Simulation summary

With MACE-MPA-0 (machine-learned potential), we obtain for In4O12Si3 (I-43d) a wavenumber of the lowest-lying optical phonon at the Brillouin zone centre (negative if imaginary) of -43.84 cm⁻¹.
Calculations on AgAl3Cu (Cm) (ε_[100] = +2.4%, uniaxial) with DFT (PBEsol) yield a near-Fermi-level density of states (DOS, window half-width ≈ 0.2 eV) of 0.327 states/eV per atom, a ΔE vs. the undeformed cell of 1.440 meV/atom and an axial stress under uniaxial loading (tensile positive) of 1.218 GPa.
With PBE+D3, we obtain for rock salt barium selenide a mean atomic volume of 37 Å³ per atom. Measurements on it find a volume of 35.94 Å³/atom (diffraction).
With MACE-MPA-0 (machine-learned potential), we obtain for Ba2ScSbO6 (P4/mmm) (P4/mmm order with 67% unlike pairs) a mean atomic volume of 14 Å³ per atom.
With DFT-LDA, we obtain for C4Ta3W (C2/m) (C2/m ordered phase, 46% dissimilar pairs) a formation enthalpy of -0.5 eV/atom.
With DFT (PBE), we obtain for ordered CdSe0.5S0.5 (P6_3mc) a calculated smallest direct gap of 0.735 eV.
Calculations on MgO3Sn2 (P2_1/m) (+2.4% strain along the [010] axis, no transverse cell relaxation) with PET-OMat-S+D3(BJ) (machine-learned potential) yield a ΔE vs. the undeformed cell of 3.495 meV/atom and an axial stress under uniaxial loading (tensile positive) of 2.633 GPa.
Calculations on Cu3In2O6Sc (C2/m) with DFT (PBEsol) yield a mean bond length between the Sc site and its 6 nearest neighbours of 2.119 Å.
With DFT-LDA, we obtain for SnSTe (P-6m2) a near-Fermi-level density of states (DOS, window half-width ≈ 0.2 eV) of 0.431 states/eV per atom.
With revPBE, we obtain for ThCr2Si2-type Co2LaSi2 (remark: doubtful: it includes the strain energy of another functional's geometry) a formation enthalpy of -0.7 eV/atom.
Calculations on BiOsP (Pmn2_1) with BLYP (remark: doubtful) yield a near-Fermi-level density of states (DOS, window half-width ≈ 0.2 eV) of 0.150 states/eV per atom.
Calculations on ordered ScIn0.5Ga0.5S3 (Cm) (-2% (001) biaxial strain) with DFT (PBEsol) yield a longest In bond length in the first coordination shell of 2.794 Å and a perpendicular strain ε⊥ along the (001) normal of 1.699 %.
Calculations on ordered Hf0.5Zr0.5Si (P2_1/m) with DFT (PBEsol) yield a calculated VBM–CBM gap of 0.0 eV.
Calculations on Ag6AsPS6 (R3) (+2.4% strain along the [0001] axis, no transverse cell relaxation) with DFT (PBEsol) yield a me* of 0.46 m_e.
Calculations on ordered NiGe0.5Si0.5 (Pmc2_1) (ε_[010] = -1.5%, uniaxial) with DFT (PBEsol) yield a mean atomic volume of 12 Å³ per atom.
Calculations on GeO4Ti (P-42_1m) with AM05 yield a calculated VBM–CBM gap of 1.3 eV.
With SCAN, we obtain for In3GaNAs3 (Pm) a mean atomic volume of 23 Å³ per atom.
Calculations on Ba2HfO4 (I4/mmm) (at a pressure of 8 GPa) with DFT (PBE) (remark: doubtful) yield a smallest first-neighbour distance of barium of 2.590 Å.
With r2SCAN meta-GGA, we obtain for O2PbSn (R3m) (-1.5% (0001) biaxial strain) a ΔE vs. the undeformed cell of 3.556 meV/atom and an average in-plane normal stress (+ tensile, − compressive) of -2.041 GPa.
Calculations on MoO9Re2 (P4/mmm) with CHGNet 0.3.0 (machine-learned potential) (remark: without LO-TO splitting) yield a highest-frequency Γ mode without LO–TO splitting of 607 cm⁻¹.
With r2SCAN meta-GGA, we obtain for Ba2SrPbHf4O12 (I4/mmm) (-0.8% uniaxial strain along [100]) a lattice parameter c of 16.57 Å, a density ρ of 8.678 g/cm³, a mean nearest-neighbour distance of 2.229 Å, a smallest first-neighbour distance of barium of 2.903 Å, a longest Ba bond length in the first coordination shell of 2.955 Å and a strain averaged over the two transverse directions of 0.212 %.
With DFT (PBE), we obtain for CuAu-ordered In0.5Ga0.5P a cell parameter a of 4.046 Å, a lattice parameter c of 5.769 Å, a density ρ of 4.334 g/cm³ and a mean nearest-neighbour distance of 2.452 Å.
With PET-OMAD-S (machine-learned potential), we obtain for SnSi5Ge6 (Cm) an arithmetic mean of the Voigt and Reuss shear moduli of 39.51 GPa and a modulus of elasticity (Hill average) of 99.97 GPa.
With rigid-ion Morse (force field), we obtain for Ba3O9Ti2Zr (P4mm) (under biaxial strain of -3.6% in the (001) plane, other dimensions fixed) (remark: doubtful) a ΔE vs. the undeformed cell of 48.94 meV/atom and an average in-plane normal stress (+ tensile, − compressive) of -17.89 GPa.
With GLLB-SC, we obtain for Br6Cd2Zn (P-3m1) (remark: doubtful) a hole effective mass (harmonic mean over directions) of 1.303 m_e.
With GFN1-xTB (tight binding), we obtain for AsB2N (P-6m2) (remark: doubtful: it relaxed to a cell whose proportions differ from the given one's by over 8%) a mean atomic volume of 14 Å³ per atom.
Calculations on AsMg10Zn (Amm2) with SevenNet-l3i5 (machine-learned potential) (remark: doubtful: it relaxed to a cell whose proportions differ from the given one's by over 8%) yield a formation enthalpy of 0.0 eV/atom.
Calculations on AlCu2O4Sc (C2/m) with DFT (PBEsol) yield a me* of 0.66 m_e.
Calculations on cubic lead hafnate (Pm-3m) with AM05 (remark: doubtful) yield a hole effective mass (harmonic mean over directions) of 0.468 m_e.
Calculations on ordered Ge0.1875Si0.8125 (Cm) (+1.6% (001) biaxial strain) with GLLB-SC yield a hole effective mass (harmonic mean over directions) of 0.206 m_e.
Calculations on In4AsSb3 (P-43m) with HSE06 hybrid DFT yield a calculated smallest direct gap of 0.222 eV.
With DFT (PBE), we obtain for Co6Ge6In (P6/mmm) a maximum local spin moment of 0.000 μB.